First-principles data

1. hawleyite (CdS), -0.75% equibiaxial strain in (110): PET-OMat-S (machine-learned potential) cell volume per atom 25.9 Å³/atom; vs experiment: unstrained CdS (F-43m): volume = 24.81 Å³/atom (diffraction)
2. AgNbS3 (space group R3c): MACE-MPA-0+D3(BJ) (machine-learned potential) cell volume per atom 19.7 Å³/atom
3. rhombohedral SnBaF6 (space group R-3): PBE cell volume per atom 15.9 Å³/atom
4. delafossite PdCoO2 (space group R-3m): PET-OMat-S (machine-learned potential) cell volume per atom 10.5 Å³/atom